Simulation summary

| crystal | symmetry | functional | mean atomic volume [Å³/atom] | measured |
|---|---|---|---|---|
| monoclinic SrSn₅Te₆ | C2/m | DFT (r2SCAN) | 33.5 | - |
| monoclinic ordered Mo₀.₂₅W₀.₇₅Pt₂ | C2/m | DFT (PBEsol) | 14.9 | - |
| monoclinic MgZnGaPN₄ | Pc | DFT (PBEsol) | 10.8 | - |
| monoclinic Mn₂Hf₂ZrS₈ | C2 | DFT (r2SCAN) | 21.5 | - |
| trigonal Sn₃As₂S₆ | P3̄ | hybrid DFT (HSE06) | 25.8 | - |
| monoclinic La₆As₂S | C2/m | DFT (r2SCAN) | 30.7 | - |
| cubic RuCoGa₂ | Fm3̄m | DFT (LDA) | 12.1 | - |
| monoclinic Sc₂BiSbTe₆ | Pm | r²SCAN+D3(BJ) | 31.6 | - |
| rhombohedral BaSnO₃ (barium metastannate) | R3̄ | rigid-ion Morse (force field) | 16.2 | BaSnO3 (Pm-3m): volume = 13.87 Å³/atom (diffraction) |
| rhombohedral Rb₅CuSb₂ | R3̄m | PET-OMat-S+D3(BJ) (machine-learned potential) | 38.7 | - |
| orthorhombic TiAuIn | Cmcm | DFT (PBEsol) | 18.0 | - |
| orthorhombic NaSc₂NbN₄ | Fmm2 | MACE-MPA-0 (machine-learned potential) | 11.7 | - |
| orthorhombic AgAl₃AsPTe₂ | I2₁2₁2₁ | DFT (PBEsol) | 25.5 | - |
| orthorhombic NbRhNi | Amm2 | DFT (PBEsol) | 13.8 | - |
| orthorhombic ZrTa₅C₆ | Cmmm | DFT (PBEsol) | 11.2 | - |
| tetragonal Mn₃CoFe₆Ni₆ | I4mm | MACE-MPA-0 (machine-learned potential) | 11.6 | - |
| tetragonal IrRh₄Al₅ | P4/mmm | SevenNet-l3i5 (machine-learned potential) | 13.7 | - |
| tetragonal Cs₂ZnSnSe₄ | I4̄2m | hybrid DFT (HSE06) | 33.2 | - |
| 3R-tungsten(IV) selenide | - | r²SCAN+D3(BJ) | 20.6 | WSe2 (P63/mmc): volume = 20.26 Å³/atom (diffraction) |
| monoclinic NbPt₂Pd₆ | C2/m | PET-OMAD-S (machine-learned potential) | 14.8 | - |
| orthorhombic LaPTe | Pnma | DFT (PBEsol) | 26.2 | - |
| monoclinic Mg₂Al₃GaGe₂N₈ | Cm | PET-OMAD-S (machine-learned potential) | 11.3 | - |
| rhombohedral VRu₃Te₆ | R3̄ | PET-OMat-S (machine-learned potential) | 22.6 | - |
| hexagonal LaZnSi | P6₃/mmc | SevenNet-l3i5 (machine-learned potential) | 22.7 | - |
| tetragonal Rh₂Ag₃AuZn₆ | I4mm | DFT (r2SCAN) | 14.8 | - |
| rhombohedral NaN₃ (sodium azide) | R3̄m | DFT (r2SCAN) | 14.3 | - |
| tetragonal Cd₄MnS₄Se | I4̄ | DFT (PBEsol) | 24.4 | - |
| orthorhombic MoCoGe | Pnma | PET-OMat-S (machine-learned potential) | 13.5 | - |
| rhombohedral CaGa₂SnO₆ | R3̄ | DFT (r2SCAN) | 12.9 | - |
| tetragonal ordered Cd₀.₈Zn₀.₂S | I4̄ | DFT (r2SCAN) | 24.1 | - |
| tetragonal Co₂NiCuAl₄ | P4mm | MACE-MPA-0 (machine-learned potential) | 12.0 | - |
| orthorhombic Ir₂Rh | Immm | PET-OMAD-S (machine-learned potential) | 13.8 | - |